* Rh2Mn2S5 [C2/c]: r2SCAN+rVV10 largest atomic moment 3.89 μB, magnetisation 0.00 T, size of the spin polarisation at Fermi level 0.00 %, lead of parallel spins over the best other order -116 meV per magnetic atom
* Mo19O48 [P1]: r2SCAN+U (remark: the magnetic order is undecided) largest atomic moment 1.62 μB, magnetisation 0.02 T, lead of parallel spins over the best other order -12.5 meV per magnetic atom
* Cs3(AsF6)F [P4/mbm]: r2SCAN+rVV10 largest atomic moment 0.20 μB, magnetisation 0.00 T, lead of parallel spins over the best other order -1 meV per magnetic atom
* Cu15O20As2 [P-1]: r2SCAN largest atomic moment 0.66 μB, magnetisation 0.00 T, lead of parallel spins over the best other order -43.3 meV per magnetic atom
* VO2(M1) [P21/c]: r2SCAN+rVV10 largest atomic moment 0.86 μB, magnetisation 0.40 T, size of the spin polarisation at Fermi level 100 %, lead of parallel spins over the best other order 60.7 meV per magnetic atom
* ordered Rb0.5Li0.5FeO2 [P21/c]: r2SCAN+U largest atomic moment 3.70 μB, magnetisation 0.00 T, lead of parallel spins over the best other order -274 meV per magnetic atom
* CrKSe2 [R-3m]: r2SCAN+rVV10 (remark: the magnetic order is undecided) largest atomic moment 2.99 μB, magnetisation 0.38 T, lead of parallel spins over the best other order 0.0 meV per magnetic atom; vs observed: saturation moment per atom = 0.6825 μB (in a saturating field, 2 K, vibrating-sample magnetometry)
* Hf3CrN5 [P-1]: r2SCAN largest atomic moment 2.39 μB, magnetisation 0.00 T, lead of parallel spins over the best other order -33 meV per magnetic atom
* MnHgF5 [C2/c]: r2SCAN+U+rVV10 largest atomic moment 3.27 μB, magnetisation 0.00 T, lead of parallel spins over the best other order -24.4 meV per magnetic atom
* Ti3SiO6 [Cmcm]: r2SCAN+U largest atomic moment 0.96 μB, magnetisation 0.00 T, lead of parallel spins over the best other order -90.6 meV per magnetic atom
* CrFeF7 [I4/m]: r2SCAN+U+rVV10 largest atomic moment 4.05 μB, magnetisation 0.00 T, lead of parallel spins over the best other order -67 meV per magnetic atom
* NiFeSi [Pnma]: r2SCAN largest atomic moment 2.32 μB, magnetisation 0.00 T, size of the spin polarisation at Fermi level 0.00 %, lead of parallel spins over the best other order -18 meV per magnetic atom
* VMg3O4 [P63/mmc]: r2SCAN largest atomic moment 2.05 μB, magnetisation 0.00 T, lead of parallel spins over the best other order -491 meV per magnetic atom
* Cu4SO4Te [P21/c]: r2SCAN+rVV10 (remark: the magnetic order is undecided) largest atomic moment 0.40 μB, magnetisation 0.04 T, size of the spin polarisation at Fermi level 66 %, lead of parallel spins over the best other order 0.0 meV per magnetic atom
* AgCuRhTiO4 [C2/m]: r2SCAN+U (remark: the magnetic order is undecided) largest atomic moment 0.41 μB, magnetisation 0.05 T, size of the spin polarisation at Fermi level 2 %, lead of parallel spins over the best other order 0.0 meV per magnetic atom
* FeF3 [P6/mmm]: r2SCAN largest atomic moment 4.01 μB, magnetisation 0.00 T, lead of parallel spins over the best other order -168 meV per magnetic atom; vs observed: ordered moment = 4.07 μB (hexagonal tungsten bronze, for Fe, neutron diffraction); FeF3 (R-3c): saturation magnetisation = 0.004 T (300 K, weak net moment of antiferromagnet)
* Zr2CrAsSe4 [R-3m]: r2SCAN+rVV10 (remark: the magnetic order is undecided) largest atomic moment 2.85 μB, magnetisation 0.00 T, size of the spin polarisation at Fermi level 0.00 %, lead of parallel spins over the best other order -1 meV per magnetic atom
* V2CsAs2 [I4/mmm]: r2SCAN largest atomic moment 1.37 μB, magnetisation 0.00 T, size of the spin polarisation at Fermi level 0.00 %, lead of parallel spins over the best other order -69 meV per magnetic atom
* Ni15Co8B6 [Fm-3m]: r2SCAN largest atomic moment 1.32 μB, magnetisation 0.69 T, size of the spin polarisation at Fermi level 45 %, lead of parallel spins over the best other order 68 meV per magnetic atom
* Fe11O16 [Cc]: r2SCAN+U largest atomic moment 3.96 μB, magnetisation 0.55 T, lead of parallel spins over the best other order -225 meV per magnetic atom
* Cr3V2Si [P-1]: r2SCAN largest atomic moment 2.43 μB, magnetisation 0.00 T, size of the spin polarisation at Fermi level 0.00 %
* Y5Gd3Ba4O15 [Pm]: r2SCAN largest atomic moment 6.85 μB, magnetisation 0.00 T, lead of parallel spins over the best other order -4 meV per magnetic atom
* Hf2MnCaSe6 [Cmc21]: r2SCAN largest atomic moment 4.28 μB, magnetisation 0.00 T, lead of parallel spins over the best other order -27 meV per magnetic atom
* CuHfSnO5 [P212121]: r2SCAN+rVV10 largest atomic moment 0.63 μB, magnetisation 0.00 T, lead of parallel spins over the best other order -38 meV per magnetic atom